First-principles data

ordered Sn0.25Si0.75 in No. 115 by GW (G₀W₀@PBE) => calculated lowest direct bandgap 0.915 eV
ordered Mg0.4Hg0.6Te in No. 44 by MACE-MPA-0 (machine-learned potential) => formation energy per atom -0.46 eV atom⁻¹
SnGe2O6 in No. 21 by LDA => volumetric mass density 3.720 g/cc, mean nearest-neighbour distance 1.746 Å, unit-cell edge length a 5.445 Å, b-axis lattice constant 9.683 Å, lattice constant c 6.096 Å, ⟨d⟩ from the Ge site to its 4 NNs 1.725 Å
PdSi in P4/nmm by r2SCAN => electronic DOS in a window of about ±0.2 eV centered on the Fermi energy 0.229 states/eV per atom, average Fermi velocity 7.680 10⁵ m/s
TiSiO4 in No. 82 by PBE => calculated E_gap 4.00 eV
NaAg4Bi2 in No. 166 by PBEsol => volume per atom 22.7 Å3/atom
pyrite-type MgTe2 in Pa-3, -0.75% biaxial strain in the (111) plane by PBE (remark: without LO-TO splitting) => highest Γ-point phonon frequency 217 1/cm
KAgH2O2 in Pm by PBEsol => average electron effective mass 0.47 m_0
rock salt InN in No. 225 by PBE => isotropic shear modulus μ (Hill approximation) 94.33 GPa, E_VRH 234.0 GPa, C11 247.4 GPa, C12 101.5 GPa, C44 112.0 GPa, Voigt-Reuss-Hill Poisson ratio ν_VRH 0.240
Sc2AlN3 in No. 71, under biaxial strain of -0.5% in the (001) plane by r2SCAN => unit-cell edge length a 3.052 Å, b-axis lattice constant 4.414 Å, lattice constant c 9.210 Å, volumetric mass density 4.254 g/cc, mean nearest-neighbour distance 2.125 Å, shortest Sc–neighbor distance in the first coordination shell 2.160 Å
WNbCN in No. 123, in the TiNbCN lattice by PBE => calculated E_gap 0.00 eV
ordered In0.25Ga0.5Sc0.25N in No. 111, +1% axial strain in the [100] direction by MACE-MPA-0 (machine-learned potential) => volume per atom 13.5 Å3/atom
CoNi3Si8 in Cmmm, +1% biaxial strain in the (001) plane, other dimensions held by WC => electronic DOS in a window of about ±0.4 eV centered on the Fermi energy 0.212 states/eV per atom, total energy per atom referenced to zero strain 3.086 meV/atom, average in-plane stress (σxx + σyy)/2 (tensile > 0) 3.646 GPa
InGa2PAs2 in Imm2, -3% biaxial strain in the (001) plane by rSCAN => orientationally averaged effective hole mass (harmonic average) 0.138 m_0
AlBN2 in No. 187 by PBE+D3(BJ) => volume per atom 12.2 Å3/atom
orthorhombic PdGe by PW91 (remark: doubtful: it includes the strain energy of another functional's geometry) => formation energy per atom -0.44 eV atom⁻¹
tetragonal WO3 in No. 130, under biaxial strain of +3.6% in the (001) plane by MACE-MPA-0 (machine-learned potential) (remark: doubtful) => volume per atom 15.2 Å3/atom; vs experiment: unstrained WO3 (P4/ncc): volume 13.74 Å³/atom (diffraction)
SrMgVO4 in No. 107, 5 GPa by PBE => change in cell volume -3.352 %
Ge3As4 in P63/m by PBE => volume per atom 27.8 Å3/atom
tetragonal rutile SnO2, under biaxial strain of -0.75% in the (110) plane by PET-MAD-S 1.6+D3(BJ) (machine-learned potential) (remark: without LO-TO splitting) => highest Γ-point phonon frequency 784 1/cm; vs experiment: unstrained SnO2 (P42/mnm): highest zone-centre phonon 781 cm⁻¹ (Raman)
GaAlN2 in P3m1, on the lattice of InAlN2 by r2SCAN => average electron effective mass 0.19 m_0
SrNi5In in Pnma by PBE => volume per atom 15.2 Å3/atom
NbS2, isolated sheet, +3% in-plane uniaxial strain perpendicular to the shortest lattice vector by PBEsol => electronic DOS in a window of about ±0.2 eV centered on the Fermi energy 0.855 states/eV per atom, total energy per atom referenced to zero strain 7.993 meV/atom, in-plane uniaxial stress (+ tensile, − compressive) 2.758 N/m
Mg3Cu3As4 in No. 215, under biaxial strain of +1% in the (001) plane by PET-OMat-S (machine-learned potential) => volume per atom 20.4 Å3/atom